Simulation summary

DFT-HSE06 gives Zr on the Sc site (Zr<sub>Sc</sub>) in Sc<sub>2</sub>HfIn in P4/mmm, tetragonal (1 in 16) a ΔE<sub>sub</sub> of 0.20 eV.

In the lab, GdNiAl (P-62m) shows a = 7.013, c = 3.914 Å (polycrystal, powder X-ray diffraction). DFT-PBEsol predicts that GdNiAl in P-62m, hexagonal has a unit-cell edge length a of 6.927 Å, a length of lattice vector c of 3.856 Å, a calculated density of 7.554 g/cm³, an average nearest-neighbor distance of 2.669 Å and a minimum atomic pair distance r<sub>min</sub> of 2.521 Å.

DFT (LDA) predicts that the (110) surface of TaV2Ru in F-43m (6.5 Å film) has a calculated E<sub>g</sub> of 0.00 eV.

r2SCAN+SOC gives Pt6Pd2Cu in P-6m2 a D(E) averaged from about 0.4 eV below to about 0.4 eV above E<sub>F</sub> of 1.157 states/eV per atom.

BEEF-vdW predicts that the (110) surface of IrNi4Zn5 in P4/mmm (4.1 Å film) (remark: doubtful: it includes the strain energy of another functional's geometry) has a surface energy γ of 1.33 J/m2.

vdW-DF3-opt1 predicts that the (1 1 0) face of Ru<sub>2</sub>PtNiAl<sub>4</sub> in P4/mmm, tetragonal (8.5 Å film) has an electron work function of 5.04 eV.

DFT-PBEsol gives a neutral Co vacancy defect (Vac<sub>Co</sub>) (11-fold site) in Hf<sub>2</sub>Co<sub>12</sub>Si<sub>7</sub> in P-6, hexagonal (42-atom cell) a net μ<sub>spin</sub> per cell of 0.999 μ_B and a maximum local spin moment of 0.152 μ_B.

DFT-r2SCAN predicts that Hf2Zn2Ga in P4/mbm has a formation energy from the elements of -0.33 eV atom⁻¹.

DFT-r2SCAN gives the (10-11) face of Mn<sub>3</sub>Ge<sub>2</sub> in R-3m, rhombohedral (12.6 Å film) a D(E) averaged from about 0.2 eV below to about 0.2 eV above E<sub>F</sub> of 0.536 states/eV per atom, a spin polarization near E<sub>F</sub> of -14.52 % and a maximum local spin moment of 3.998 μ_B.

DFT-PBEsol predicts that a neutral Ag-on-La antisite in La2Ni3AgSi4 in P-4m2 (30-atom cell) has a D(E) averaged from about 0.4 eV below to about 0.4 eV above E<sub>F</sub> of 0.509 states/eV per atom.

DFT-r2SCAN gives MgCu<sub>4</sub>P<sub>2</sub> in P4<sub>2</sub>/mnm, tetragonal a unit-cell edge length a of 7.114 Å, a length of lattice vector c of 3.747 Å, a calculated density of 5.962 g/cm³, an average nearest-neighbor distance of 2.341 Å and a minimum atomic pair distance r<sub>min</sub> of 2.278 Å.

sX-LDA predicts that the (11-20) surface of In2Al2P3As in P3m1 (6.1 Å film) has an ionization potential of 5.94 eV.

PET-OMat-S (machine-learned potential) predicts that neutral H in an interstitial position (H<sub>i</sub>) in CrZrCN in R3m, rhombohedral (28-atom cell, from the pure elements) (remark: not the ground state) has an energy of formation of 0.94 eV.

DFT-HSE06 predicts that the (1 0 0) face of In<sub>2</sub>GaAs<sub>3</sub> in Cmc2<sub>1</sub>, orthorhombic (12.3 Å film) has an electron affinity of 3.90 eV.

DFT-r2SCAN gives ScZrP<sub>2</sub> in P4/mmm, tetragonal a unit-cell edge length a of 3.751 Å, a length of lattice vector c of 5.283 Å, a calculated density of 4.427 g/cm³, an average nearest-neighbor distance of 2.641 Å and a minimum atomic pair distance r<sub>min</sub> of 2.641 Å.

r2SCAN+rVV10 predicts that the (110) surface of TiV5 in C2/m (14.5 Å film) has a D(E) averaged from about 0.2 eV below to about 0.2 eV above E<sub>F</sub> of 1.360 states/eV per atom.

DFT-PBEsol predicts that Ga on the Al site (Ga<sub>Al</sub>) in TiTaAl<sub>2</sub> in P4/mmm, tetragonal (1 in 16) has a ΔE<sub>sub</sub> of -0.07 eV.

AM05 gives Sb on the Ge site (Sb<sub>Ge</sub>) in Cu2Sb-type MnAlGe in P4/nmm, tetragonal (1 in 8) a D(E) averaged from about 0.4 eV below to about 0.4 eV above E<sub>F</sub> of 0.559 states/eV per atom, a spin polarization near E<sub>F</sub> of -12.49 %, a net μ<sub>spin</sub> per cell of 17.63 μ_B and a maximum local spin moment of 2.295 μ_B.

DFT-HSE06 gives S on the Bi site (S<sub>Bi</sub>) in MgAgBi in P4/nmm, tetragonal (1 in 8) (remark: doubtful: it includes the strain energy of another functional's geometry) a ΔE<sub>sub</sub> of -0.54 eV.

DFT-r2SCAN gives Ti<sub>4</sub>MoNi in P4/mmm, tetragonal a unit-cell edge length a of 3.120 Å, a length of lattice vector c of 9.457 Å, a calculated density of 6.243 g/cm³, an average nearest-neighbor distance of 2.660 Å and a minimum atomic pair distance r<sub>min</sub> of 2.636 Å.

DFT-r2SCAN predicts that Hf on the U site (Hf<sub>U</sub>) in UWB<sub>4</sub> in Cmmm, orthorhombic (1 in 4) (remark: doubtful) has a ΔE<sub>sub</sub> of 0.13 eV.

DFT-r2SCAN predicts that S on the Se site (S<sub>Se</sub>) in ordered Mg<sub>0.5</sub>Cd<sub>0.25</sub>Zn<sub>0.25</sub>Se in I-42m, tetragonal (1 in 16) has a unit-cell edge length a of 5.927 Å, a length of lattice vector c of 11.71 Å, an average of the 4 shortest interatomic distances from the doping site of 2.471 Å and a change in cell volume per atom of -0.889 %.

r2SCAN+rVV10 gives SnB<sub>2</sub>O<sub>3</sub>F<sub>2</sub> in P31m, trigonal a softest optical mode frequency at q = 0 (negative if unstable) of 126.9 cm⁻¹.

DFT-r2SCAN gives P substituting for O (site 3 of 4) in CaZrTi2O7 in C2 (1 in 21) a ΔE<sub>sub</sub> of 6.12 eV.